DFT results

Compound, Symmetry, Case, observed, Functional, Remark, Result
Zr5Te6(11-21) slab, P-3m1, -, -, r²SCAN, -, work function 4.03 eV
InIr, Pm-3m, -, -, r²SCAN, -, volume 16.8 Å³/atom
CoRu, Pmma, -, -, r²SCAN, -, energy of formation 0.18 eV/atom
Zn5Ni6Y3(123) slab, Immm, without spin polarization, -, r²SCAN, -, surface energy 1.47 J/m2
cryolite-type InNa3F6(111) slab, -, -, -, r²SCAN, perhaps lowered by a distortion, surface energy 0.49 J/m2
Ir2La4I3, R-3m, -, -, vdW-DF3-opt2, -, energy of formation -0.99 eV/atom
Cu4NiHo(001) slab, Cmmm, without spin polarization, -, r²SCAN, -, surface energy 1.70 J/m2
CrScBr6, P-31c, -, -, r2SCAN+U+rVV10, -, shear modulus 10 GPa; Young's modulus 25 GPa
Al6C3N2, R-3m, -, -, HSE, -, lattice thermal conductivity along a at 300 K by the Boltzmann equation in HSE06 46.49 W/(m K); lattice thermal conductivity along b at 300 K by the Boltzmann equation in HSE06 46.49 W/(m K); lattice thermal conductivity along c at 300 K by the Boltzmann equation in HSE06 29.69 W/(m K); free path beyond which half of the heat is carried at 300 K by the Boltzmann equation in HSE06 51.0 nm; mean lattice thermal conductivity with one isotope of each element at 300 K by the Boltzmann equation in HSE06 40.95 W/(m K); share of the heat-carrying phonons' scattering that is by four-phonon collisions at 300 K by the Boltzmann equation in HSE06 3.2 %
Sn2Li2S3, C2/m, -, -, r²SCAN, -, calculated least direct gap 0.92 eV
CuBSeS, Cc, -, -, r²SCAN, -, lattice thermal conductivity along a at 300 K by the Boltzmann equation in r2SCAN 8.00 W/(m K); lattice thermal conductivity along b at 300 K by the Boltzmann equation in r2SCAN 7.03 W/(m K); lattice thermal conductivity along c at 300 K by the Boltzmann equation in r2SCAN 8.83 W/(m K); free path beyond which half of the heat is carried at 300 K by the Boltzmann equation in r2SCAN 138.7 nm; mean lattice thermal conductivity with one isotope of each element at 300 K by the Boltzmann equation in r2SCAN 8.13 W/(m K); share of the heat-carrying phonons' scattering that is by four-phonon collisions at 300 K by the Boltzmann equation in r2SCAN 5.5 %
RbInTe2, I4/mcm, -, -, Boltzmann equation in r2SCAN, -, "share of the lattice thermal conductivity that is tunnelling between modes at 300 K by the Boltzmann equation in r2SCAN 5.87 %; ratio of the best direction's lattice thermal conductivity to the worst's at 300 K by the Boltzmann equation in r2SCAN 3.01; lattice thermal conductivity in its worst direction at 300 K by the Boltzmann equation in r2SCAN 0.69 W/(m K); mean width of the phonons, as a share of their frequency, at 300 K by the Boltzmann equation in r2SCAN 2.43 %; mean lattice thermal conductivity in r2SCAN at 300 K 1.16 W/(m K)"
luzonite-type Ga3InP4, -, -, -, r²SCAN, -, electron-phonon coupling λ with 0.1 holes per atom in r2SCAN 0.30; logarithmic mean energy of the phonons that couple with 0.1 holes per atom in r2SCAN 19.7 meV; superconducting temperature by anisotropic theory with 0.1 holes per atom in r2SCAN 0.0 K; superconducting temperature with 0.1 holes per atom in r2SCAN 0.0 K
CaFe2O4-type Co2CaO4, -, -, -, r²SCAN, -, energy of formation -1.91 eV/atom
Co6LiGe6, P6/mmm, -, -, r²SCAN, -, net moment 0.10 μB/atom
Hf2ON, P-3m1, -, -, optB86b-vdW, -, density 13.75 g/cm³; energy above competing phases 189 meV/atom; states at Fermi level 0.35 per eV per atom
Ga2BeO4, P21/m, -, -, r²SCAN, -, volume 11.2 Å³/atom
HfBa4As4, P42/nmc, -, -, r2SCAN+rVV10, -, shear modulus 17 GPa; Young's modulus 45 GPa
Hg3SeS2(101) slab, Cc, -, -, r²SCAN, -, surface energy 0.23 J/m2
Pb3GeO8, Immm, -, -, r²SCAN, -, free path beyond which half of the heat is carried at 300 K by the Boltzmann equation in r2SCAN 17.7 nm; share of the heat-carrying phonons' scattering that is by four-phonon collisions at 300 K by the Boltzmann equation in r2SCAN 11.5 %
SnK2As2S6, P-3, -, "band gap = 1.89 eV (powder, diffuse reflectance)", HSE, -, calculated least direct gap 2.24 eV; calculated band gap with spin-orbit coupling 1.94 eV
LiNbO3-type InFeO3, -, temperature: 300, -, r²SCAN, without scattering by spins, lattice thermal conductivity in its best direction at 300 K by the Boltzmann equation in r2SCAN 11.00 W/(m K); mean lattice thermal conductivity with one isotope of each element at 300 K by the Boltzmann equation in r2SCAN 10.92 W/(m K); lattice thermal conductivity along a at 300 K by the Boltzmann equation in r2SCAN 11.00 W/(m K); lattice thermal conductivity along b at 300 K by the Boltzmann equation in r2SCAN 11.00 W/(m K); lattice thermal conductivity along c at 300 K by the Boltzmann equation in r2SCAN 10.73 W/(m K)
orthorhombic ZnSiN2, -, -, -, "a learned potential, Reuss's bound at 300 K, on a structure that the potential relaxed and DFT didn't", -, Reuss bulk modulus at 300 K by a learned potential 208.4 GPa
VMnLiF6, P321, -, -, "HSE06, on the structure from r2SCAN+U, of the electrons alone, at long wavelengths", -, birefringence 0.001; refractive index 1.532
monazite-type PbSeO4, -, -, "band gap = 4.3 eV (powder, diffuse reflectance)", HSE, -, calculated band gap 5.01 eV
Sc2SrF8(100) slab, C2/m, -, -, r²SCAN, -, ionization energy 9.23 eV
Al2ZnHf(111) slab, P4/mmm, -, -, r2SCAN+rVV10, -, surface energy 1.86 J/m2
Rb2InGe4As7, Cm, -, -, Boltzmann equation in the hybrid HSE06, -, "share of the lattice thermal conductivity that is tunnelling between modes at 300 K by the Boltzmann equation in HSE06 6.00 %; mean width of the phonons, as a share of their frequency, at 300 K by the Boltzmann equation in HSE06 1.70 %; mean lattice thermal conductivity in HSE06 at 300 K 1.3 W/(m K)"
Cu2NaPSe4, I-42m, -, -, r²SCAN, -, energy of formation -0.42 eV/atom
Sn2Hg3Rb2S8(001) slab, P21/c, -, -, r2SCAN+rVV10, -, ionization energy 5.56 eV
Heusler AlTiCo2(210) slab, Fm-3m, -, -, r²SCAN, -, surface energy 2.89 J/m2
GaAcO3, Pm-3m, -, -, DD-r2SCANH with spin-orbit coupling, -, calculated band gap 5.91 eV